DFT results

Crystal; Space group; Case; Functional; Remark; Result; lab value
CoFeB; Fmmm, no. 69; (110) face, 3.5 Å thick; LDA; -; "DOS within ~0.2 eV of E_F 0.911 states/eV per atom; spin polarization around the Fermi energy -47.47 %; highest spin moment of any atom 2.579 Bohr magnetons"; -
ZrBr; R-3m, no. 166; sheet, layer number N = 1; rev-vdW-DF2; doubtful; DOS within ~0.2 eV of E_F 0.179 states/eV per atom; -
delta-Ni₃Nb; -; (100) face, 8.4 Å thick; r2SCAN+rVV10; -; DOS within ~0.2 eV of E_F 0.716 states/eV per atom; -
SnHfO₄; -; (010) film, approximately 10 Å in thickness, {110}-oriented in the parent tetragonal frame, selenium in place of the outermost oxygen; PBEsol; -; DOS within ~0.2 eV of E_F 0.076 states/eV per atom; -
W₂Ta; Fmmm, no. 69; -; PBE; -; "DOS within ~0.2 eV of E_F 0.442 states/eV per atom; average v_F 7.813 10⁵ m/s"; -
NiCoGeSi; P2₁, no. 4; (100) face, 13.7 Å thick; r2SCAN; -; DOS within ~0.2 eV of E_F 0.433 states/eV per atom; -
TaTiSi₄; F222, no. 22; (110) face, 4.1 Å thick; PBEsol; doubtful; DOS within ~0.2 eV of E_F 0.688 states/eV per atom; -
L10 FeNi; -; -; WC; -; "DOS within ~0.2 eV of E_F 0.626 states/eV per atom; average v_F 4.483 10⁵ m/s; spin polarization around the Fermi energy -27.59 %; highest spin moment of any atom 2.544 Bohr magnetons"; FeNi (alloy, Fm-3m): ordered moment = 2.6 μB (for Fe, neutron diffuse scattering)
Cu₂Ca₃O₄Cl₂; I4/mmm, no. 139; (101) face, 3.8 Å thick; r2SCAN; -; DOS within ~0.2 eV of E_F 0.289 states/eV per atom; -
rocksalt HfC; -; (001) face, 9.3 Å thick; RPBE; -; DOS within ~0.2 eV of E_F 0.151 states/eV per atom; -
NiAs-type NiTe; P63/mmc; (10-10) surface, 13.8 Å film; LDA; -; DOS within ~0.2 eV of E_F 0.610 states/eV per atom; -
Cu; -; (001) film, approximately 7 Å thick, with Co on the outermost Cu sites; PBEsol; -; "DOS within ~0.2 eV of E_F 1.214 states/eV per atom; spin polarization around the Fermi energy -74.13 %; highest spin moment of any atom 1.853 Bohr magnetons"; -
CoRh; C2/m, no. 12; -; LDA; -; "DOS within ~0.2 eV of E_F 1.443 states/eV per atom; average v_F 2.658 10⁵ m/s; spin polarization around the Fermi energy 8.15 %; highest spin moment of any atom 1.563 Bohr magnetons"; -
NbCrC₂; P-6m2, no. 187; (11-20) face, 8.7 Å thick; PBE; doubtful; DOS within ~0.2 eV of E_F 0.754 states/eV per atom; -
Heusler InMnNi₂; -; (110) face, 8.4 Å thick; PBE; -; "DOS within ~0.2 eV of E_F 0.677 states/eV per atom; spin polarization around the Fermi energy -19.93 %; highest spin moment of any atom 3.717 Bohr magnetons"; -
fluorite-type ScH₂; -; (110) face, 5.0 Å thick; LDA; -; DOS within ~0.2 eV of E_F 0.441 states/eV per atom; -